{"compound": "MgScRh4", "space_group": "F-43m", "method": "r2SCAN+rVV10", "mean atomic volume [Å³/atom]": 15.9}
{"compound": "TaVCN", "space_group": "P-3m1", "method": "PET-MAD-S 1.6 (machine-learned potential)", "mean atomic volume [Å³/atom]": 10.1}
{"compound": "SrBrCl", "space_group": "P4/nmm", "system": "1/1 SL", "method": "PET-MAD-S 1.6 (machine-learned potential)", "mean atomic volume [Å³/atom]": 31.1}
{"compound": "Mg3Cu2Sn", "space_group": "P4/mmm", "method": "HSE06", "mean atomic volume [Å³/atom]": 18.5}
{"compound": "cubic perovskite BaMoO3", "space_group": "Pm-3m", "system": "-1% uniaxial strain along [111]", "method": "r2SCAN", "mean atomic volume [Å³/atom]": 13.1}
{"compound": "CsCdP", "space_group": "P-6m2", "method": "LDA", "mean atomic volume [Å³/atom]": 29.7}
{"compound": "Ga2Se2S", "space_group": "Cm", "system": "(100)-plane biaxial strain: -1.5%", "method": "r2SCAN+D3(BJ)", "mean atomic volume [Å³/atom]": 21.7}
{"compound": "CoB", "space_group": "Pnma", "system": "(001)-plane biaxial strain: +0.8%", "measured": "unstrained CoB (Pnma): volume 7.86 Å³/atom (diffraction)", "method": "HSE06", "mean atomic volume [Å³/atom]": 7.5}
{"compound": "BaIr", "space_group": "R-3m", "system": "at 8 GPa", "method": "PBEsol", "mean atomic volume [Å³/atom]": 24.8}
{"compound": "Ga5PSb4", "space_group": "R3m", "method": "PET-OMat-S (machine-learned potential)", "mean atomic volume [Å³/atom]": 28.1}
{"compound": "MgCdZn5Se7", "space_group": "R3m", "method": "PBEsol", "mean atomic volume [Å³/atom]": 23.6}
{"compound": "Sr4CoAu", "space_group": "P4/mmm", "method": "rev-vdW-DF2", "mean atomic volume [Å³/atom]": 33.6}
{"compound": "AgGaTe2", "space_group": "I-42d", "measured": "volume 29.51 Å³/atom (diffraction)", "method": "PET-OMAD-S (machine-learned potential)", "mean atomic volume [Å³/atom]": 30.0}
{"compound": "Zr2InN MAX phase", "system": "(0001)-plane biaxial strain: -0.75%", "method": "HSE06", "mean atomic volume [Å³/atom]": 17.2}
{"compound": "HfTiGe2O8", "space_group": "I-4", "system": "under 4 GPa pressure", "method": "PBEsol", "mean atomic volume [Å³/atom]": 9.7}
{"compound": "CrAlGa3", "space_group": "R-3m", "method": "PBEsol", "mean atomic volume [Å³/atom]": 17.5}
{"compound": "BaSi2", "space_group": "P6/mmm", "system": "[11-20] axis strained uniaxially by +1%", "measured": "unstrained BaSi2 (P6/mmm): volume 26.87 Å³/atom (diffraction)", "method": "MACE-MPA-0 (machine-learned potential)", "mean atomic volume [Å³/atom]": 25.7}
{"compound": "CaSnTe2", "space_group": "P4/mmm", "method": "vdW-DF3-opt2", "mean atomic volume [Å³/atom]": 31.8}
{"compound": "LaCoPoO6", "space_group": "P312", "system": "(0001)-plane biaxial strain: +4.5%", "method": "r2SCAN", "mean atomic volume [Å³/atom]": 14.1}
{"compound": "Hf2NiSi2", "space_group": "Immm", "method": "PBEsol", "mean atomic volume [Å³/atom]": 15.2}
{"compound": "TaSeS", "space_group": "P2/m", "method": "rVV10", "mean atomic volume [Å³/atom]": 21.6}
{"compound": "Mg3Pt2Au", "space_group": "P4/mmm", "method": "r2SCAN", "mean atomic volume [Å³/atom]": 16.1}
{"compound": "SrZnOTe", "space_group": "P63mc", "system": "(10-10)-plane biaxial strain: -1.5%", "method": "PBEsol", "mean atomic volume [Å³/atom]": 22.4}
{"compound": "NbIrCu4", "space_group": "F-43m", "method": "LDA", "mean atomic volume [Å³/atom]": 12.2}
{"compound": "IrCu4Al5", "space_group": "P4/m", "method": "PBEsol", "mean atomic volume [Å³/atom]": 13.0}
{"compound": "Mg2Pd2Sn", "space_group": "Immm", "method": "HISS", "mean atomic volume [Å³/atom]": 18.7}
{"compound": "LaIr2P2", "space_group": "I4/mmm", "system": "under 6 GPa pressure", "method": "CHGNet 0.3.0 (machine-learned potential)", "remark": "doubtful: it relaxed to a cell whose proportions differ from the given one's by over 8%", "mean atomic volume [Å³/atom]": 16.6}
{"compound": "Ge2Si", "space_group": "P3m1", "method": "PBEsol", "mean atomic volume [Å³/atom]": 21.7}
{"compound": "RhPt2Sn", "space_group": "P4/mmm", "system": "[110] axis strained uniaxially by -2.4%", "method": "PBEsol", "mean atomic volume [Å³/atom]": 15.5}
{"compound": "Ti2RuSi2", "space_group": "P4/mbm", "method": "PET-OMat-S (machine-learned potential)", "mean atomic volume [Å³/atom]": 14.7}
{"compound": "SrCu2Se2", "space_group": "I4/mmm", "method": "PET-MAD-S 1.6 (machine-learned potential)", "mean atomic volume [Å³/atom]": 20.1}
{"compound": "BaPtAuIn", "space_group": "R3m", "method": "r2SCAN+SOC", "mean atomic volume [Å³/atom]": 26.7}